Calculated properties

TaMnSr₂O₆ [I4/mmm, no. 139] by r²SCAN+U -> average volume per atom 12.6 Å3/atom
C₁₂H₈Eu₂N₄O₁₄ [C2/c, no. 15] by r²SCAN+rVV10 -> average volume per atom 11.2 Å3/atom; vs measured: volume 11.65 Å³/atom (293 K, diffraction)
Sc₄GeC₂Bi [P6̄m2, no. 187] by r2SCAN -> average volume per atom 17.7 Å3/atom
ZrAgRbBr₆ [P3̄1c, no. 163] by r²SCAN+rVV10 -> average volume per atom 35.1 Å3/atom
In₅Rh₂Hf₄ [P2/m, no. 10] by r2SCAN -> average volume per atom 20.8 Å3/atom
SrRhCu2 [Pmmn] by r2SCAN -> average volume per atom 19.9 Å3/atom
VCr₂LiO₆ [R3, no. 146] by r²SCAN+U -> average volume per atom 9.6 Å3/atom
NaCe3S6 [Cmc21] by r2SCAN -> average volume per atom 24.6 Å3/atom
CoMgCsH₆ [P312, no. 149] by r2SCAN -> average volume per atom 13.2 Å3/atom
Rh₂ScCa [P4/mmm, no. 123] by r2SCAN -> average volume per atom 18.0 Å3/atom
Sr3Ni4In4 [I-43m] by r2SCAN -> average volume per atom 22.5 Å3/atom
Y2NiIrGa4 [Amm2] by r2SCAN -> average volume per atom 17.8 Å3/atom
TiHfK₂O₅ [Cmc2₁, no. 36] by r2SCAN -> average volume per atom 15.1 Å3/atom
In₃Pd₂La₂ [C2/m, no. 12] by r2SCAN -> average volume per atom 24.1 Å3/atom
GaPd₃Mg₃ [R3̄m, no. 166] by r2SCAN -> average volume per atom 17.1 Å3/atom
Ca2UHfN4 [P2/m] by r2SCAN -> average volume per atom 14.0 Å3/atom